W2MoS3Se3 (Cm)
functional: PBE+D3(BJ)
mean atomic volume: 19 A^3/atom

ordered Ga0.6Al0.4Sb (R3m), +3% uniaxial strain along [11-20]
functional: MACE-MPA-0 (machine-learned potential)
mean atomic volume: 30 A^3/atom

PdNiGe2 (P21/m)
functional: PET-OMAD-S (machine-learned potential)
mean atomic volume: 15 A^3/atom

Zn2TeSe (P-6m2)
functional: GGA-PBEsol
mean atomic volume: 29 A^3/atom

CdPbTe2 (P4/mmm), at 4 GPa
functional: GGA-PBE
mean atomic volume: 30 A^3/atom

NbWMo2S8 (P3m1), +1% biaxial strain in the (0001) plane
functional: GFN1-xTB (tight binding)
mean atomic volume: 17 A^3/atom

ordered In0.5Ga0.5Sb0.5As0.5 (P3m1)
functional: GGA-PBE
mean atomic volume: 30 A^3/atom

NbSi8TiV2 (Pmm2), -2% biaxial strain in the (001) plane
functional: r²SCAN
mean atomic volume: 13 A^3/atom

O4TaW (I-4m2), at 12 GPa, started as F222
functional: GGA-PBEsol
mean atomic volume: 11 A^3/atom

ordered HgS0.5Se0.5 (P3m1), +1% biaxial strain in the (0001) plane
functional: SevenNet-0 (machine-learned potential)
mean atomic volume: 29 A^3/atom

NZr (P63/mmc), -1% uniaxial strain along [0001]
functional: GGA-PBEsol
mean atomic volume: 12 A^3/atom
lab value: unstrained NZr (Fm-3m): volume 11.99 Å³/atom (diffraction)

C5Si3Ta2 (P3m1)
functional: GGA-PBE
mean atomic volume: 12 A^3/atom

CoFe2Mn (C2/m), -2.4% uniaxial strain along [100]
functional: GGA-PBE
mean atomic volume: 11 A^3/atom

2H-SiC (P63mc), at 5 GPa
functional: SevenNet-0 (machine-learned potential)
mean atomic volume: 10 A^3/atom
lab value: SiC (P63mc) at ambient pressure: volume 10.34 Å³/atom (diffraction)

ordered AlP0.875As0.125 (R3)
functional: GGA-PBEsol
mean atomic volume: 19 A^3/atom

ordered Zr0.5Ti0.5Se2 (P-4m2), at 1 GPa
functional: GGA-PBE
mean atomic volume: 23 A^3/atom
lab value: Zr0.5Ti0.5Se2 (P2/m) at ambient pressure: volume 23.13 Å³/atom (diffraction)

HfO4Si (Cmmm)
functional: GGA-PBE
mean atomic volume: 10 A^3/atom
lab value: HfO4Si (I41/amd): volume 10.73 Å³/atom (diffraction)

Co15CrLa2Ti (R3m)
functional: GGA-PBE
mean atomic volume: 13 A^3/atom

ordered CoGe0.25Si0.75 (R3)
functional: GGA-PBE
mean atomic volume: 11 A^3/atom

AgAsO2 (C2), +1% uniaxial strain along [001]
functional: PET-OMat-S (machine-learned potential)
mean atomic volume: 17 A^3/atom

BCCo4 (I422), spins ferromagnetic
functional: GGA-PBEsol
mean atomic volume: 8 A^3/atom

Ru3Si3VZr2 (Amm2), +4.5% uniaxial strain along [001]
functional: GGA-PBEsol
mean atomic volume: 15 A^3/atom

AlMnPtSn (F-43m)
functional: PET-OMat-S (machine-learned potential)
mean atomic volume: 17 A^3/atom

Ba3O9TaTi2 (P4/mmm)
functional: r²SCAN
mean atomic volume: 13 A^3/atom